DFT results

CaCd2P2 [P-3m1, no. 164] by r²SCAN -> calculated minimum direct energy gap 1.315 eV; vs measured: band gap = 1.58 eV (powder, photoluminescence)
In3AlN4 [P3m1, no. 156] by r2SCANh -> calculated minimum direct energy gap 1.244 eV
zincite (ZnO) by HSE06@PBE -> calculated minimum direct energy gap 2.566 eV; vs measured: band gap = 3.4 eV (0 K)
BN [F-43m], -3% uniaxial strain along [110], other dimensions held by r²SCAN -> calculated minimum direct energy gap 9.080 eV; vs measured: BN (hexagonal (h-BN), P63/mmc): smallest direct gap = 6.45 eV (film, doped, 300 K, photocurrent excitation spectroscopy)
wurtzite ZnS [P63mc, no. 186] by r2SCAN0 -> calculated minimum direct energy gap 4.620 eV; vs measured: band gap = 3.91 eV (2H, 2 K, gap at Gamma)
K2PdBr4 [P4/mmm, no. 123] by LDA -> calculated minimum direct energy gap 1.002 eV; vs measured: optical gap = 1.82 eV (single crystal, 8 K, optical absorption)
Na2O [Fm-3m, no. 225], under uniaxial strain of -1% in the [001] direction by LAK -> calculated minimum direct energy gap 2.760 eV
NaCl-type CaS by GW (G₀W₀@PBE) -> calculated minimum direct energy gap 5.019 eV; vs measured: smallest direct gap = 5.34 eV (NaCl type, single crystal, 2 K, direct gap at X point)
B1 MgSe, at 1.5 GPa by HSE06 -> calculated minimum direct energy gap 3.783 eV; vs measured: MgSe (zincblende, F-43m) at ambient pressure: band gap = 4.0 eV
cubic SrF2 [Fm-3m, no. 225], biaxially strained by +0.75% in the (110) plane by GW (G₀W₀@PBEsol) -> calculated minimum direct energy gap 10.30 eV
MgZnO2 [P-4m2], +0.8% biaxial strain in the (100) plane by HSE06@PBE -> calculated minimum direct energy gap 3.669 eV; vs measured: MgZnO2 (alloy, P63mc): band gap = 4.5 eV (film)
zinc-blende CdTe [F-43m, no. 216] by GW (G₀W₀@PBEsol) -> calculated minimum direct energy gap 1.371 eV; vs measured: band gap = 1.44 eV (298 K)
Li3Sb [Fm-3m], -1.5% uniaxial strain along [111] by SCAN -> calculated minimum direct energy gap 2.794 eV; vs measured: Li3Sb (Fm-3m): smallest direct gap = 3.1 eV (film, optical)
antifluorite Be2C, under uniaxial strain of +1.6% in the [111] direction by GW (G₀W₀@PBE) -> calculated minimum direct energy gap 4.954 eV
zinc-blende GaP, biaxially strained by -3% in the (111) plane by GW (G₀W₀@PBEsol) -> calculated minimum direct energy gap 2.813 eV; vs measured: unstrained GaP (F-43m): smallest direct gap = 2.9 eV (extrapolated to 0 K, photoconductivity)
RbSe3Cl [R3m, no. 160] by WC -> calculated minimum direct energy gap 1.077 eV
rock-salt BaSe [Fm-3m] by PBE0@PBE -> calculated minimum direct energy gap 3.678 eV; vs measured: smallest direct gap = 3.66 eV (NaCl structure, 2 K, at X)
half-Heusler TiCoSb [F-43m] by r²SCAN -> calculated minimum direct energy gap 1.950 eV
α-GaN by HSE06@PBE -> calculated minimum direct energy gap 3.208 eV; vs measured: band gap = 3.4 eV (hexagonal)
zinc-blende ZnSe [F-43m, no. 216], at 0.5 GPa by GGA-PBEsol -> calculated minimum direct energy gap 1.284 eV; vs measured: ZnSe (F-43m) at ambient pressure: band gap = 2.58 eV (298 K, direct)
vacancy-ordered double perovskite Rb2SnCl6 [Fm-3m, no. 225], at 1.5 GPa by GW (G₀W₀@PBE) -> calculated minimum direct energy gap 4.847 eV; vs measured: Rb2SnCl6 (Fm-3m) at ambient pressure: optical gap = 4.42 eV (powder, diffuse reflectance)
cristobalite-type BAsO4 [I-4, no. 82], +1.5% (001) biaxial strain, out-of-plane dimension fixed by GGA-PBEsol -> calculated minimum direct energy gap 4.803 eV
B1 NaBr, ε = +2% along [001], all other strain components zero by HSE06@PBE -> calculated minimum direct energy gap 5.234 eV; vs measured: unstrained NaBr (Fm-3m): band gap = 7.1 eV
SnGeO4 [Cmmm] by GGA-PBE -> calculated minimum direct energy gap 1.000 eV
LiBGeO4 [I-4, no. 82], at 1.5 GPa by GW (G₀W₀@PBE) -> calculated minimum direct energy gap 7.843 eV
HgZnTe2 [P-4m2, no. 115] by PBE0 -> calculated minimum direct energy gap 1.650 eV
CaAlSiH [P3m1, no. 156] by revPBE+D3(BJ) -> calculated minimum direct energy gap 1.155 eV
zinc-blende GaSb [F-43m] by AM05 (remark: doubtful: the gap is so narrow that the bands may be crossed or inverted) -> calculated minimum direct energy gap 0.025 eV; vs measured: band gap = 0.81 eV (zinc blende, 0 K, low-temperature photoluminescence)
half-Heusler LiAlSi, at 5 GPa by rSCAN -> calculated minimum direct energy gap 1.944 eV
MgGeN2 [R-3m], +3% biaxial strain in the (0001) plane by GGA-PBEsol -> calculated minimum direct energy gap 2.149 eV; vs measured: MgGeN2 (Pna21): band gap = 4.28 eV (film, optical transmittance)
layered LiCoO2 [R-3m] by PBEsol+U -> calculated minimum direct energy gap 2.545 eV
AlBNP [R3m, no. 160], +3% [1-100]/[0001] shear strain by r2SCAN+D3(BJ) -> calculated minimum direct energy gap 2.086 eV